Relaxed structures from a DFT study of Pd on B's site in BN (F-43m)

They can include metastable forms and reference structures, such as a clean host or a free molecule. Learned potentials proposed many of the starting structures, and made any amorphous part.

A periodic cell (B63N64Pd, charge -1, atomic moments summing to 1.7 μB), relaxed in r2SCAN with forces of up to 0.20 eV/Å left:
128
Lattice="-7.2194 0 7.2194 0 7.2194 7.2194 -7.2194 7.2194 0" pbc="T T T"
N -2.707 2.705 2.71
N -4.512 4.511 2.709
N -6.319 6.32 2.705
N -8.12 8.119 2.704
B -3.61 3.609 3.614
B -5.417 5.418 3.609
B -7.22 7.219 3.604
B -9.02 9.02 3.61
N -4.513 2.703 4.516
N -6.315 4.514 4.511
N -2.705 4.513 4.516
N -8.122 6.316 4.511
N -4.514 6.316 4.512
N -9.926 8.121 4.511
N -6.317 8.121 4.511
N -8.122 9.925 4.511
B -5.417 3.611 5.418
B -7.22 5.414 5.414
B -3.608 5.42 5.419
B -9.025 7.218 5.414
B -5.414 7.22 5.415
B -10.83 9.017 5.421
B -7.219 9.023 5.414
B -9.019 10.828 5.42
N -6.321 2.715 6.319
N -8.122 4.516 6.317
N -4.512 4.514 6.315
N -9.923 6.315 6.316
N -6.317 6.317 6.317
N -2.711 6.323 6.321
N -11.73 8.115 6.321
N -8.121 8.12 6.318
N -4.515 8.123 6.317
N -9.926 9.925 6.315
N -6.315 9.922 6.315
N -8.115 11.724 6.321
B -7.223 3.607 7.224
B -9.026 5.412 7.223
B -5.413 5.414 7.222
B -10.83 7.216 7.223
B -7.219 7.218 7.222
B -3.607 7.223 7.224
B -9.025 9.024 7.221
B -5.413 9.025 7.223
B -12.608 9.053 7.247
B -10.83 10.828 7.222
B -7.215 10.826 7.224
B -9.051 12.604 7.246
N -8.125 2.719 8.124
N -9.926 4.514 8.128
N -6.318 4.516 8.122
N -11.723 6.316 8.122
N -8.121 6.317 8.123
N -4.514 6.317 8.123
N -9.923 8.121 8.123
N -6.317 8.12 8.123
N -2.714 8.123 8.123
N -8.123 9.922 8.124
N -4.513 9.924 8.127
N -11.704 9.955 8.123
N -9.955 11.701 8.122
N -6.316 11.72 8.122
N -13.363 8.297 8.299
N -8.292 13.358 8.297
B -9.023 3.614 9.028
B -5.411 3.617 9.029
B -10.827 5.418 9.026
B -7.22 5.414 9.03
B -12.607 7.243 9.048
B -9.024 7.218 9.03
B -5.414 7.219 9.03
B -10.823 9.027 9.028
B -7.218 9.024 9.03
B -3.613 9.02 9.026
B -14.415 9.053 9.048
B -9.029 10.822 9.03
B -5.417 10.825 9.026
B -10.835 12.628 9.029
B -7.242 12.605 9.048
B -9.049 14.413 9.047
N -8.123 4.516 9.932
N -9.924 6.316 9.931
N -6.316 6.316 9.927
N -8.122 8.122 9.927
N -4.514 8.122 9.931
N -9.928 9.926 9.922
N -6.315 9.923 9.931
N -11.73 11.73 9.923
N -11.704 8.124 9.952
N -13.534 9.954 9.951
N -8.122 11.702 9.951
N -9.954 13.534 9.951
B -9.018 5.421 10.84
B -10.833 7.225 10.828
B -7.219 7.22 10.841
B -12.631 9.027 10.834
B -9.031 9.032 10.821
B -5.422 9.016 10.84
B -14.432 10.825 10.827
B -10.828 10.829 10.827
B -7.226 10.832 10.829
B -12.627 12.625 10.821
B -9.027 12.629 10.832
B -10.826 14.43 10.828
N -8.114 6.325 11.74
N -9.966 8.129 11.692
N -6.324 8.114 11.742
N -11.731 9.925 11.724
N -8.129 9.966 11.693
N -13.529 11.69 11.693
N -9.926 11.732 11.725
N -11.693 13.527 11.694
B -9.066 7.268 12.61
B -10.84 9.036 12.631
B -7.268 9.068 12.611
B -12.621 10.816 12.63
B -9.036 10.841 12.631
B -14.392 12.589 12.609
B -10.818 12.621 12.631
B -12.593 14.389 12.611
N -8.365 8.368 13.347
N -13.294 13.287 13.349
N -9.974 9.973 13.536
N -11.685 11.683 13.536
Pd -7.223 7.222 14.347
B -9.069 9.071 14.412
B -10.828 10.828 14.435
B -12.588 12.586 14.414

A periodic cell (B63N64Pd, charge +1, atomic moments summing to 1.7 μB), relaxed in r2SCAN with forces of up to 0.18 eV/Å left:
128
Lattice="-7.2194 0 7.2194 0 7.2194 7.2194 -7.2194 7.2194 0" pbc="T T T"
B -3.61 3.609 0.007
Pd -7.218 7.22 0.044
B -3.618 1.806 1.81
B -5.413 3.601 1.81
B -1.806 3.617 1.81
B -3.601 5.412 1.81
N -2.707 2.706 2.704
N -4.512 4.512 2.704
N -6.323 6.322 2.694
N -8.115 8.115 2.694
B -3.611 0.005 3.611
B -5.414 1.805 3.611
B -1.806 1.806 3.607
B -7.215 3.608 3.611
B -3.609 3.609 3.608
B -0.004 3.611 3.611
B -9.028 5.409 3.622
B -5.413 5.412 3.607
B -1.805 5.413 3.611
B -7.219 7.219 3.608
B -3.608 7.214 3.611
B -5.41 9.028 3.622
N -4.512 2.707 4.509
N -6.317 4.515 4.506
N -2.707 4.511 4.509
N -8.121 6.317 4.507
N -4.515 6.316 4.506
N -9.923 8.122 4.506
N -6.317 8.121 4.508
N -8.122 9.923 4.506
B -7.229 1.848 5.383
B -3.601 1.807 5.407
B -9.03 3.622 5.415
B -5.412 3.617 5.407
B -1.807 3.601 5.407
B -10.816 5.408 5.415
B -7.218 5.417 5.413
B -3.618 5.411 5.407
B -12.59 7.211 5.383
B -9.021 7.22 5.413
B -5.418 7.217 5.413
B -1.849 7.227 5.383
B -7.22 9.021 5.413
B -3.623 9.029 5.415
B -5.409 10.816 5.415
B -7.209 12.59 5.383
N -6.317 2.716 6.315
N -8.122 4.515 6.315
N -4.514 4.513 6.31
N -9.923 6.316 6.315
N -6.318 6.317 6.314
N -2.718 6.316 6.314
N -11.72 8.122 6.315
N -8.121 8.12 6.314
N -4.516 8.121 6.314
N -9.924 9.924 6.31
N -6.317 9.922 6.315
N -8.122 11.721 6.315
B -5.354 1.864 7.214
B -7.218 3.62 7.219
B -3.61 3.609 7.208
B -9.021 5.417 7.222
B -5.417 5.416 7.217
B -1.866 5.354 7.213
B -10.817 7.22 7.219
B -7.219 7.219 7.219
B -3.621 7.218 7.219
B -9.022 9.022 7.217
B -5.417 9.021 7.222
B -7.22 10.817 7.219
N -8.121 2.715 8.118
N -9.924 4.513 8.123
N -6.316 4.515 8.121
N -11.721 6.317 8.119
N -8.12 6.318 8.122
N -4.516 6.315 8.121
N -9.923 8.122 8.122
N -6.318 8.12 8.122
N -2.717 8.121 8.118
N -8.123 9.922 8.122
N -4.514 9.924 8.124
N -11.697 9.961 8.125
N -9.961 11.696 8.125
N -6.318 11.722 8.118
N -13.327 8.327 8.279
N -8.33 13.331 8.277
B -5.409 3.626 9.028
B -7.22 5.417 9.026
B -3.626 5.408 9.028
B -9.021 7.218 9.026
B -5.418 7.22 9.026
B -10.812 9.03 9.028
B -7.218 9.02 9.026
B -9.03 10.812 9.028
B -7.206 1.856 9.058
B -12.582 7.229 9.058
B -1.857 7.209 9.058
B -7.232 12.582 9.058
N -8.122 4.514 9.929
N -9.923 6.316 9.929
N -6.317 6.317 9.929
N -8.121 8.121 9.929
N -4.516 8.121 9.929
N -9.926 9.926 9.93
N -6.317 9.923 9.928
N -11.732 11.732 9.929
N -8.128 11.704 9.95
N -11.704 8.129 9.95
N -13.529 9.953 9.95
N -9.954 13.528 9.95
B -5.412 5.411 10.822
B -7.22 7.219 10.831
B -9.027 9.027 10.822
B -10.829 10.828 10.832
N -8.117 6.32 11.74
N -9.951 8.127 11.71
N -6.321 8.117 11.74
N -11.732 9.926 11.732
N -8.128 9.95 11.71
N -13.53 11.707 11.71
N -9.926 11.731 11.732
N -11.707 13.529 11.71
N -8.307 8.303 13.388
N -13.351 13.353 13.388
N -9.957 9.957 13.535
N -11.701 11.7 13.535
B -9.079 9.077 14.434
B -12.579 12.58 14.434

A periodic cell (B63N64Pd, charge +3), relaxed in r2SCAN with forces of up to 0.15 eV/Å left:
128
Lattice="-7.2194 0 7.2194 0 7.2194 7.2194 -7.2194 7.2194 0" pbc="T T T"
B -1.865 1.862 0.006
B -3.613 3.611 0.01
B -5.361 5.359 0.006
Pd -7.219 7.217 0.051
B -3.62 1.814 1.811
B -5.409 3.6 1.81
B -1.815 3.618 1.812
B -3.603 5.405 1.812
B -1.873 0.011 1.863
B -0.009 1.872 1.863
B -5.351 7.208 1.861
N -2.71 2.708 2.705
N -4.516 4.512 2.704
N -6.325 6.321 2.7
N -8.118 8.117 2.7
B -3.616 0.02 3.615
B -5.408 1.812 3.598
B -1.815 1.814 3.615
B -7.205 3.606 3.613
B -3.613 3.61 3.607
B -0.021 3.613 3.613
B -9.03 5.41 3.632
B -5.409 5.406 3.617
B -1.815 5.405 3.598
B -7.221 7.22 3.623
B -3.609 7.199 3.612
B -5.413 9.028 3.631
N -4.515 2.709 4.507
N -6.317 4.512 4.509
N -2.711 4.51 4.507
N -8.124 6.317 4.51
N -4.515 6.315 4.51
N -9.928 8.126 4.508
N -6.319 8.123 4.51
N -8.126 9.926 4.509
B -5.367 0.022 5.359
B -3.603 1.814 5.402
B -7.205 1.855 5.359
B -9.029 3.625 5.418
B -5.408 3.62 5.404
B -1.815 3.6 5.403
B -10.815 5.412 5.417
B -7.219 5.418 5.418
B -3.622 5.405 5.402
B -0.02 5.363 5.356
B -9.023 7.222 5.417
B -5.421 7.218 5.418
B -1.859 7.198 5.357
B -7.226 9.02 5.418
B -3.628 9.027 5.417
B -5.414 10.815 5.417
N -6.319 2.709 6.315
N -8.122 4.512 6.316
N -4.514 4.513 6.312
N -9.928 6.319 6.316
N -6.318 6.316 6.314
N -2.713 6.316 6.315
N -11.73 8.122 6.315
N -8.125 8.121 6.315
N -4.514 8.121 6.316
N -9.929 9.927 6.309
N -6.32 9.926 6.314
N -8.124 11.73 6.316
B -5.357 1.863 7.194
B -7.22 3.626 7.219
B -3.612 3.608 7.191
B -9.023 5.417 7.222
B -5.421 5.418 7.218
B -1.868 5.354 7.194
B -10.815 7.221 7.219
B -7.221 7.219 7.219
B -3.629 7.218 7.218
B -9.023 9.021 7.216
B -5.422 9.02 7.221
B -7.223 10.812 7.218
N -8.119 2.706 8.116
N -9.928 4.512 8.122
N -6.318 4.513 8.122
N -11.733 6.32 8.116
N -8.125 6.317 8.119
N -4.514 6.315 8.121
N -9.927 8.122 8.12
N -6.319 8.122 8.12
N -2.709 8.117 8.116
N -8.125 9.926 8.12
N -4.515 9.925 8.12
N -11.707 9.952 8.137
N -9.957 11.703 8.137
N -6.325 11.732 8.116
N -13.348 8.311 8.292
N -8.318 13.347 8.292
B -5.415 3.631 9.03
B -7.226 5.419 9.02
B -3.635 5.412 9.03
B -9.023 7.216 9.021
B -5.422 7.222 9.02
B -10.807 9.025 9.03
B -7.219 9.02 9.021
B -9.028 10.805 9.03
B -7.215 12.568 9.082
N -8.126 4.512 9.923
N -9.929 6.314 9.924
N -6.319 6.316 9.924
N -8.123 8.121 9.925
N -4.514 8.123 9.923
N -9.928 9.926 9.931
N -6.317 9.927 9.924
N -11.737 11.733 9.93
N -11.705 8.134 9.953
N -13.527 9.956 9.955
N -8.136 11.702 9.954
N -9.959 13.524 9.955
B -5.417 5.415 10.816
B -7.221 7.218 10.811
B -9.026 9.024 10.813
B -10.833 10.829 10.833
N -8.124 6.317 11.726
N -9.947 8.132 11.712
N -6.32 8.123 11.726
N -11.733 9.928 11.735
N -8.134 9.944 11.713
N -13.53 11.712 11.712
N -9.931 11.728 11.734
N -11.716 13.526 11.714
N -8.277 8.269 13.372
N -13.389 13.388 13.371
N -9.95 9.946 13.531
N -11.715 11.713 13.531

A periodic cell (B63N64Pd, charge -3), relaxed in r2SCAN with forces of up to 0.49 eV/Å left:
128
Lattice="-7.2194 0 7.2194 0 7.2194 7.2194 -7.2194 7.2194 0" pbc="T T T"
N -2.706 2.705 2.705
N -4.514 4.513 2.703
N -6.319 6.319 2.717
N -8.12 8.12 2.718
B -3.61 3.609 3.61
B -5.423 5.422 3.607
B -7.22 7.219 3.601
B -9.016 9.015 3.608
N -4.513 2.705 4.512
N -6.316 4.513 4.512
N -2.706 4.513 4.512
N -8.123 6.315 4.514
N -4.514 6.316 4.512
N -9.926 8.121 4.511
N -6.316 8.123 4.513
N -8.122 9.925 4.512
B -5.422 3.607 5.423
B -7.222 5.41 5.412
B -3.606 5.423 5.423
B -9.028 7.217 5.412
B -5.411 7.222 5.412
B -10.831 9.014 5.424
B -7.217 9.027 5.412
B -9.015 10.831 5.424
N -6.317 2.721 6.317
N -8.122 4.513 6.315
N -4.512 4.513 6.315
N -9.924 6.315 6.315
N -6.317 6.317 6.316
N -2.72 6.317 6.318
N -11.719 8.12 6.319
N -8.121 8.121 6.317
N -4.515 8.123 6.315
N -9.926 9.925 6.315
N -6.315 9.924 6.314
N -8.12 11.717 6.318
B -7.218 3.6 7.221
B -9.028 5.41 7.217
B -5.411 5.411 7.223
B -10.838 7.22 7.221
B -7.219 7.218 7.22
B -3.601 7.219 7.22
B -9.028 9.027 7.222
B -5.411 9.028 7.218
B -10.828 10.829 7.232
B -7.219 10.837 7.221
B -12.629 9.03 7.258
B -9.029 12.627 7.257
N -8.119 2.719 8.119
N -9.926 4.513 8.122
N -6.315 4.515 8.123
N -11.72 6.319 8.118
N -8.121 6.317 8.12
N -4.514 6.315 8.123
N -9.923 8.123 8.123
N -6.318 8.12 8.12
N -2.718 8.118 8.119
N -8.124 9.923 8.123
N -4.513 9.925 8.121
N -11.694 9.963 8.121
N -9.963 11.695 8.122
N -6.32 11.72 8.119
N -13.315 8.344 8.348
N -8.343 13.312 8.348
B -9.017 3.607 9.017
B -10.831 5.423 9.016
B -7.217 5.41 9.029
B -9.028 7.221 9.028
B -5.411 7.216 9.029
B -12.628 7.255 9.031
B -14.403 9.028 9.03
B -10.83 9.031 9.033
B -7.221 9.027 9.029
B -3.608 9.015 9.016
B -12.627 10.828 9.033
B -9.032 10.828 9.034
B -5.423 10.83 9.016
B -10.829 12.626 9.034
B -7.255 12.629 9.031
B -9.028 14.401 9.031
N -8.123 4.513 9.924
N -9.925 6.315 9.925
N -6.315 6.315 9.923
N -8.124 8.123 9.922
N -4.513 8.122 9.924
N -9.928 9.926 9.926
N -6.316 9.925 9.925
N -11.731 11.729 9.926
N -11.693 8.122 9.965
N -13.537 9.964 9.964
N -8.123 11.692 9.964
N -9.964 13.535 9.964
B -9.015 5.423 10.832
B -10.829 7.232 10.831
B -7.22 7.219 10.838
B -12.627 9.032 10.83
B -9.031 9.032 10.83
B -5.423 9.015 10.832
B -14.425 10.829 10.831
B -10.829 10.828 10.831
B -7.234 10.829 10.831
B -12.626 12.626 10.83
B -9.031 12.626 10.83
B -10.829 14.424 10.831
N -8.119 6.319 11.718
N -9.964 8.122 11.693
N -6.319 8.119 11.718
N -11.731 9.927 11.729
N -8.122 9.963 11.694
N -13.536 11.693 11.693
N -9.927 11.73 11.729
N -11.694 13.535 11.694
B -9.03 7.255 12.63
B -10.829 9.032 12.628
B -7.255 9.028 12.632
B -12.625 10.829 12.628
B -9.033 10.829 12.628
B -14.403 12.628 12.631
B -10.829 12.625 12.628
B -12.628 14.402 12.631
N -8.352 8.352 13.31
N -13.306 13.304 13.31
N -9.965 9.964 13.535
N -11.692 11.691 13.535
Pd -7.219 7.218 14.422
B -9.027 9.027 14.405
B -10.828 10.828 14.423
B -12.631 12.629 14.404

A periodic cell (B63N64Pd, charge -2, atomic moments summing to 0.9 μB), relaxed in r2SCAN:
128
Lattice="-7.2194 0 7.2194 0 7.2194 7.2194 -7.2194 7.2194 0" pbc="T T T"
N -2.706 2.706 2.707
N -4.513 4.512 2.707
N -6.318 6.317 2.723
N -8.121 8.12 2.723
B -3.61 3.609 3.612
B -5.418 5.418 3.614
B -7.219 7.219 3.611
B -9.021 9.02 3.614
N -4.513 2.705 4.514
N -6.316 4.512 4.516
N -2.706 4.513 4.514
N -8.124 6.314 4.515
N -4.511 6.316 4.516
N -9.927 8.122 4.516
N -6.315 8.124 4.515
N -8.123 9.926 4.516
B -5.42 3.605 5.424
B -7.221 5.411 5.416
B -3.604 5.42 5.424
B -9.027 7.217 5.416
B -5.411 7.221 5.416
B -10.835 9.017 5.424
B -7.218 9.026 5.416
B -9.018 10.832 5.424
N -6.322 2.712 6.321
N -8.124 4.513 6.314
N -4.512 4.513 6.319
N -9.926 6.314 6.315
N -6.317 6.317 6.318
N -2.708 6.322 6.322
N -11.73 8.115 6.322
N -8.121 8.121 6.318
N -4.513 8.124 6.315
N -9.927 9.925 6.319
N -6.314 9.924 6.314
N -8.117 11.726 6.322
B -7.222 3.604 7.222
B -9.027 5.412 7.219
B -5.412 5.413 7.224
B -10.836 7.216 7.222
B -7.219 7.219 7.221
B -3.602 7.221 7.222
B -9.026 9.025 7.224
B -5.411 9.026 7.219
B -10.829 10.828 7.231
B -7.217 10.834 7.222
B -12.622 9.04 7.26
B -9.036 12.617 7.26
N -8.12 2.717 8.118
N -9.926 4.513 8.121
N -6.315 4.513 8.123
N -11.725 6.319 8.117
N -8.121 6.317 8.12
N -4.513 6.315 8.123
N -9.925 8.123 8.123
N -6.317 8.121 8.12
N -2.714 8.119 8.117
N -8.123 9.924 8.123
N -4.512 9.925 8.121
N -11.703 9.955 8.126
N -9.955 11.702 8.126
N -6.319 11.721 8.118
N -13.354 8.313 8.341
N -8.304 13.343 8.342
B -9.02 3.608 9.018
B -10.831 5.419 9.018
B -7.218 5.412 9.027
B -12.62 7.246 9.048
B -9.027 7.22 9.027
B -5.412 7.218 9.027
B -14.413 9.041 9.048
B -10.826 9.027 9.034
B -7.22 9.025 9.027
B -3.607 9.019 9.018
B -12.63 10.832 9.035
B -9.027 10.825 9.035
B -5.419 10.829 9.018
B -10.832 12.629 9.035
B -7.245 12.615 9.048
B -9.038 14.411 9.048
N -8.123 4.513 9.924
N -9.927 6.316 9.923
N -6.314 6.314 9.922
N -8.124 8.124 9.922
N -4.512 8.122 9.924
N -9.928 9.927 9.925
N -6.315 9.925 9.923
N -11.73 11.729 9.925
N -11.699 8.121 9.959
N -13.538 9.96 9.96
N -8.12 11.697 9.96
N -9.959 13.536 9.959
B -9.018 5.42 10.831
B -10.831 7.228 10.829
B -7.219 7.219 10.833
B -12.628 9.031 10.834
B -9.032 9.033 10.825
B -5.42 9.017 10.831
B -14.429 10.826 10.828
B -10.829 10.828 10.83
B -7.229 10.831 10.829
B -12.626 12.624 10.825
B -9.03 12.626 10.834
B -10.827 14.429 10.829
N -8.119 6.319 11.717
N -9.966 8.123 11.69
N -6.319 8.118 11.717
N -11.731 9.926 11.728
N -8.121 9.967 11.688
N -13.536 11.689 11.688
N -9.927 11.731 11.728
N -11.692 13.534 11.69
B -9.042 7.264 12.608
B -10.832 9.033 12.627
B -7.263 9.045 12.607
B -12.625 10.825 12.627
B -9.033 10.832 12.627
B -14.395 12.611 12.607
B -10.826 12.624 12.627
B -12.616 14.393 12.608
N -8.339 8.349 13.307
N -13.318 13.308 13.307
N -9.965 9.965 13.534
N -11.693 11.692 13.534
Pd -7.22 7.218 14.418
B -9.033 9.037 14.398
B -10.829 10.829 14.425
B -12.625 12.62 14.397

A periodic cell (B63N64Pd, atomic moments summing to 2.5 μB), relaxed in r2SCAN with forces of up to 0.18 eV/Å left:
128
Lattice="-7.2194 0 7.2194 0 7.2194 7.2194 -7.2194 7.2194 0" pbc="T T T"
Pd -7.218 7.219 0.008
B -3.611 1.805 1.806
B -5.413 3.608 1.806
N -2.706 2.707 2.706
N -4.512 4.512 2.706
N -6.319 6.319 2.711
N -8.118 8.119 2.711
B -3.609 0.002 3.612
B -5.413 1.805 3.608
B -7.217 3.609 3.612
B -3.608 3.61 3.61
B -9.028 5.409 3.622
B -5.413 5.414 3.613
B -7.218 7.22 3.614
B -3.608 7.218 3.612
B -9.023 9.025 3.613
B -5.408 9.029 3.622
B -7.219 10.83 3.612
N -4.511 2.707 4.512
N -6.315 4.513 4.513
N -2.706 4.512 4.512
N -8.121 6.316 4.514
N -4.512 6.315 4.513
N -9.925 8.124 4.513
N -6.315 8.123 4.514
N -8.122 9.926 4.513
B -9.028 3.619 5.412
B -5.413 3.612 5.415
B -10.818 5.409 5.412
B -7.217 5.415 5.417
B -3.611 5.414 5.415
B -9.023 7.22 5.416
B -5.414 7.218 5.416
B -10.826 9.025 5.415
B -7.219 9.024 5.416
B -3.618 9.03 5.412
B -9.023 10.827 5.415
B -5.408 10.82 5.412
N -6.318 2.711 6.319
N -8.121 4.513 6.316
N -4.512 4.513 6.315
N -9.924 6.316 6.316
N -6.316 6.317 6.318
N -2.71 6.319 6.318
N -11.726 8.12 6.319
N -8.12 8.122 6.317
N -4.512 8.122 6.316
N -9.924 9.926 6.315
N -6.315 9.925 6.316
N -8.119 11.728 6.319
B -10.828 3.61 7.218
B -7.218 3.612 7.221
B -3.609 3.61 7.218
B -9.023 5.415 7.221
B -5.414 5.415 7.22
B -10.825 7.22 7.221
B -7.218 7.22 7.221
B -3.611 7.219 7.221
B -9.023 9.024 7.22
B -5.413 9.024 7.221
B -12.594 9.064 7.236
B -7.219 10.827 7.221
B -9.062 12.595 7.236
N -8.118 2.711 8.118
N -9.925 4.513 8.122
N -6.315 4.513 8.123
N -11.726 6.319 8.118
N -8.12 6.317 8.121
N -4.513 6.316 8.122
N -9.924 8.123 8.122
N -6.316 8.121 8.121
N -2.71 8.12 8.118
N -8.121 9.925 8.123
N -4.512 9.926 8.122
N -11.7 9.957 8.126
N -9.956 11.701 8.126
N -6.319 11.728 8.118
N -13.342 8.315 8.314
N -8.314 13.343 8.314
B -9.023 3.612 9.025
B -10.826 5.414 9.025
B -7.219 5.415 9.025
B -9.023 7.219 9.025
B -5.414 7.22 9.025
B -10.817 9.029 9.031
B -7.217 9.024 9.025
B -12.628 10.84 9.031
B -9.027 10.818 9.031
B -10.839 12.629 9.031
B -12.592 7.236 9.065
B -14.419 9.065 9.065
B -7.237 12.593 9.065
B -9.064 14.421 9.065
N -8.122 4.513 9.925
N -9.925 6.315 9.925
N -6.315 6.316 9.924
N -8.122 8.123 9.924
N -4.512 8.123 9.925
N -9.925 9.927 9.928
N -6.314 9.926 9.925
N -11.73 11.731 9.928
N -11.699 8.125 9.957
N -13.532 9.958 9.958
N -8.123 11.7 9.958
N -9.957 13.533 9.958
B -9.023 5.414 10.828
B -5.409 5.41 10.821
B -7.218 7.219 10.827
B -9.027 9.029 10.821
B -10.828 10.829 10.831
N -8.118 6.319 11.727
N -9.954 8.125 11.702
N -6.318 8.12 11.726
N -11.73 9.927 11.732
N -8.123 9.956 11.702
N -13.532 11.703 11.702
N -9.926 11.731 11.732
N -11.702 13.533 11.702
B -9.061 7.237 12.596
B -7.237 9.063 12.596
B -14.419 12.595 12.596
B -12.594 14.422 12.596
N -8.308 8.309 13.348
N -13.348 13.349 13.347
N -9.955 9.956 13.535
N -11.701 11.703 13.535
B -9.062 9.064 14.418
B -12.594 12.594 14.419

A periodic cell (B63N64Pd, charge +2, atomic moments summing to 0.9 μB), relaxed in r2SCAN with forces of up to 0.17 eV/Å left:
128
Lattice="-7.2194 0 7.2194 0 7.2194 7.2194 -7.2194 7.2194 0" pbc="T T T"
B -1.869 1.87 0.002
B -3.61 3.609 0.01
B -5.35 5.348 0.003
B -1.852 0.011 1.846
B -3.619 1.811 1.815
B -0.01 1.855 1.847
B -5.408 3.598 1.815
B -1.811 3.62 1.815
B -7.209 5.364 1.847
B -3.6 5.407 1.815
B -5.367 7.206 1.846
N -2.708 2.708 2.709
N -4.511 4.51 2.709
N -6.319 6.318 2.705
N -8.119 8.12 2.705
B -3.608 0.012 3.609
B -5.411 1.808 3.61
B -1.811 1.81 3.616
B -7.208 3.61 3.609
B -3.609 3.609 3.612
B -0.011 3.608 3.609
B -9.024 5.412 3.622
B -5.408 5.408 3.616
B -1.809 5.41 3.61
B -7.219 7.219 3.618
B -3.611 7.207 3.609
B -5.414 9.025 3.622
N -4.513 2.706 4.513
N -6.316 4.513 4.51
N -2.707 4.512 4.513
N -8.121 6.316 4.51
N -4.513 6.315 4.511
N -9.925 8.122 4.511
N -6.317 8.121 4.51
N -8.123 9.925 4.51
B -3.602 1.809 5.408
B -7.226 1.862 5.37
B -9.031 3.627 5.414
B -5.41 3.618 5.408
B -1.81 3.601 5.408
B -10.812 5.406 5.415
B -7.218 5.417 5.417
B -3.617 5.409 5.409
B -12.579 7.214 5.372
B -9.021 7.22 5.417
B -5.417 7.217 5.417
B -1.859 7.224 5.372
B -7.221 9.02 5.417
B -3.627 9.031 5.415
B -5.407 10.811 5.414
B -7.213 12.576 5.37
N -6.322 2.713 6.317
N -8.123 4.515 6.316
N -4.513 4.513 6.313
N -9.924 6.315 6.316
N -6.317 6.317 6.316
N -2.712 6.321 6.317
N -11.726 8.117 6.318
N -8.121 8.121 6.316
N -4.514 8.122 6.316
N -9.926 9.925 6.313
N -6.316 9.923 6.316
N -8.117 11.724 6.317
B -5.368 1.852 7.203
B -7.222 3.624 7.222
B -3.61 3.609 7.2
B -9.022 5.417 7.225
B -5.418 5.417 7.219
B -1.851 5.367 7.203
B -10.815 7.216 7.222
B -7.219 7.219 7.221
B -3.623 7.222 7.222
B -9.021 9.02 7.219
B -5.417 9.021 7.225
B -7.216 10.814 7.222
N -8.125 2.716 8.121
N -9.926 4.513 8.125
N -6.317 4.514 8.122
N -11.723 6.313 8.12
N -8.121 6.317 8.123
N -4.514 6.317 8.122
N -9.925 8.121 8.122
N -6.318 8.12 8.123
N -2.715 8.125 8.12
N -11.709 9.948 8.131
N -8.121 9.923 8.122
N -4.513 9.924 8.125
N -9.949 11.708 8.131
N -6.314 11.721 8.121
N -13.376 8.285 8.279
N -8.282 13.372 8.279
B -5.415 3.626 9.027
B -7.222 5.418 9.026
B -3.626 5.414 9.027
B -9.02 7.216 9.025
B -5.418 7.221 9.026
B -10.813 9.024 9.027
B -7.216 9.02 9.026
B -9.024 10.812 9.027
N -8.123 4.514 9.93
N -9.924 6.315 9.93
N -6.317 6.317 9.929
N -11.711 8.128 9.944
N -8.121 8.121 9.929
N -4.515 8.122 9.93
N -13.531 9.948 9.945
N -9.927 9.926 9.925
N -6.316 9.923 9.93
N -11.731 11.731 9.925
N -8.127 11.709 9.945
N -9.947 13.529 9.945
B -5.411 5.41 10.815
B -7.219 7.219 10.826
B -9.027 9.028 10.815
B -10.829 10.828 10.829
N -8.116 6.322 11.741
N -9.953 8.132 11.707
N -6.323 8.116 11.741
N -11.733 9.925 11.728
N -8.132 9.955 11.706
N -13.526 11.703 11.706
N -9.925 11.732 11.728
N -11.705 13.525 11.707
N -8.324 8.327 13.38
N -13.333 13.329 13.38
N -9.96 9.961 13.533
N -11.698 11.697 13.533
Pd -7.219 7.219 14.398
